Simulation summary

In₂SeS (space group #187) was studied in SevenNet-l3i5+D3(BJ) (machine-learned potential), where its average volume per atom equals 28.1 Å3/atom. Within r2SCAN, LaNbO4 (space group P-4m2) is found to have an average volume per atom of 12.6 Å3/atom. In the lab, LaNbO4 (C2/c) shows a volume of 13.95 Å³/atom (diffraction). Cd₃ZnS₃Se (space group #6) (under uniaxial strain of +2.25% in the [010] direction) was studied in Stillinger-Weber (force field), where its average volume per atom equals 24.6 Å3/atom. Ti2PdZn (space group P4/mmm) was studied in PBE, where its average volume per atom equals 15.8 Å3/atom. Within MACE-MPA-0 (machine-learned potential), ullmannite nickel antimony sulfide (+2.4% biaxial strain parallel to (001)) is found to have an average volume per atom of 18.2 Å3/atom. When unstrained NiSbS (P213) is measured, the volume is 16.95 Å³/atom (diffraction). TiMo2Co2Si3 (space group Cmcm) (at 6 GPa) was studied in PBEsol, where its average volume per atom equals 12.5 Å3/atom. Within PBEsol, InFeNP (space group #25) (-1.5% biaxial strain parallel to (001)) is found to have an average volume per atom of 14.9 Å3/atom. WMo₂Si₆ (space group #21) was studied in PBEsol, where its average volume per atom equals 13.3 Å3/atom. Within PBEsol+SOC, cubic HfO2 (space group Fm-3m) is found to have an average volume per atom of 10.5 Å3/atom. Experiment gives HfO2 (Fm-3m) a volume of 11.15 Å³/atom (diffraction). willemite-II Si3N4 (space group I-43d) (-1.5% uniaxial strain along [001]) was studied in PBE, where its average volume per atom equals 9.7 Å3/atom. In experiments on unstrained Si3N4 (P63/m), the volume is 10.39 Å³/atom (200 K, diffraction). Mn₅Au₄Si₆ (space group #71) was studied in PBE, where its average volume per atom equals 14.7 Å3/atom. NaLiTa2Se6 (space group R3) was studied in LDA, where its average volume per atom equals 21.8 Å3/atom. Within r2SCAN+SOC, tantalum diarsenide (TaAs₂) (space group #180) is found to have an average volume per atom of 16.7 Å3/atom. Within r2SCAN, Ba₃Ti₂SnO₉ (space group #65) is found to have an average volume per atom of 13.2 Å3/atom. SiSn (space group #156) was studied in LDA, where its average volume per atom equals 25.7 Å3/atom. Within PBE, Cs₂Pb₂Cl₃I₃ (space group #115) (under 3 GPa) is found to have an average volume per atom of 39.9 Å3/atom.